HSE06@PBE run on Ga₂AlAs₃ (space group No. 156), (112̄0) slab, 6.1 Å slab finished: valence band maximum below the vacuum level = 5.53 eV
PBE+D3(BJ) run on KSb2 (space group C2/m), (010) surface, 8.4 Å film finished: valence band maximum below the vacuum level = 3.90 eV
DFT-PBEsol run on GeSiO₄ (space group No. 5), (001) slab, 12.7 Å slab finished: valence band maximum below the vacuum level = 8.20 eV
DFT-PBEsol run on CdZnSeTe (space group No. 160), (112̄0) slab, 6.4 Å slab finished: valence band maximum below the vacuum level = 5.43 eV
DFT-PBEsol run on Sn₂SSe, 2D sheet finished: valence band maximum below the vacuum level = 4.33 eV
DFT-PBE run on rutile TiO2 (space group P42/mnm), (001) surface, 7.4 Å film finished: valence band maximum below the vacuum level = 5.68 eV; vs expt.: ionisation energy 7.57 eV (single crystal, (001) face, UPS work function plus XPS valence-band edge)
DFT-HSE06 run on α-quartz germanium(IV) oxide, (0001) slab, 9.5 Å slab finished: valence band maximum below the vacuum level = 9.57 eV
WC run on CuPt-ordered InAlP₂, (112̄0) slab, 10.1 Å slab finished: valence band maximum below the vacuum level = 5.62 eV
DFT-PBEsol run on GeSi₂C₂Sn (space group No. 156), (112̄0) slab, 7.0 Å slab finished: valence band maximum below the vacuum level = 4.43 eV
DFT (LDA) run on 1T-PtSe2 (space group P-3m1), sheet, 1 layer finished: valence band maximum below the vacuum level = 5.98 eV
SCAN run on Hf₂ZrTiS₈, 2D sheet finished: valence band maximum below the vacuum level = 6.62 eV
HSE06@PBE run on GaAl₂Sb₃ (space group No. 44), (010) slab, 13.2 Å slab finished: valence band maximum below the vacuum level = 5.00 eV
DFT-r2SCAN run on Mg₅Se₂Te₃ (space group No. 12), (100) slab, 9.2 Å slab finished: valence band maximum below the vacuum level = 5.43 eV
DFT-PBEsol run on TaVO5 (space group P21/m), (010) surface, 9.3 Å film finished: valence band maximum below the vacuum level = 6.38 eV
DFT-HSE06 run on GaAlAsSb (space group R3m), (11-20) surface, 8.4 Å film finished: valence band maximum below the vacuum level = 5.29 eV
PBE0 run on InGaMgO₄ (space group No. 160), (112̄0) slab, 6.7 Å slab finished: valence band maximum below the vacuum level = 7.44 eV